rock-salt SrO in Fm-3m by r2SCANh -> electronic permittivity 3.39 [measured: electronic permittivity 3.2 (rock-salt)]
neodymium zirconate (Nd₂Zr₂O₇) in Fd3̄m by revTPSS -> volume 14 Å³/atom [measured: volume 13.86 Å³/atom (diffraction)]
CsTa₃O₆(SeO₃)₂ in P3̄m1 by LAK -> lattice constant a 5.575 Å, lattice constant c 10.571 Å [measured: a = 5.515, c = 10.571 Å (293 K, diffraction)]
potassium tungstate (K₂WO₄) in C2/m by HSE06, corrected for spin-orbit coupling -> theoretical band gap 6.1 eV
double perovskite Ba₂YbTaO₆ by r2SCAN+D3 -> lattice constant a 8.376 Å [measured: a = 8.39 Å (diffraction)]
thallium tetrathiophosphate (Tl₃PS₄) in Pnma by PBE+D3 (remark: D3 may have made this false) -> volume 29 Å³/atom [measured: volume 26.53 Å³/atom (diffraction)]
MgCu2-type LuAl₂ by RPBE -> lattice constant a 7.813 Å [measured: a = 7.742 Å (Cu2Mg type)]
vanadium (V) in Im3̄m by LAK -> longitudinal speed of sound 6.09 km/s, transverse speed of sound 3.24 km/s, Debye temperature 441 K [measured: longitudinal speed of sound 6025 m/s (polycrystal), transverse speed of sound 2.78 km/s (polycrystal, 293 K), Debye temperature 380 K (bcc, calorimetric)]
K₂PdSe₁₀ in Pbam by r2SCAN0 -> theoretical band gap 2.6 eV
Mn2Mo3O8 in P63mc by B3LYP -> lattice constant a 5.830 Å, lattice constant c 10.371 Å [measured: a = 5.798, c = 10.271 Å (single crystal, 300 K, single-crystal X-ray diffraction)]
YAG (YAG) by DFT (PBE) (remark: the highest polar mode's) -> TO phonon at Γ 755 cm⁻¹
CeCo₃B₂ in P6/mmm by vdW-DF-cx -> longitudinal speed of sound 6.65 km/s, transverse speed of sound 3.71 km/s, Debye temperature 555 K [measured: Debye temperature 278 K (calorimetric, specific heat)]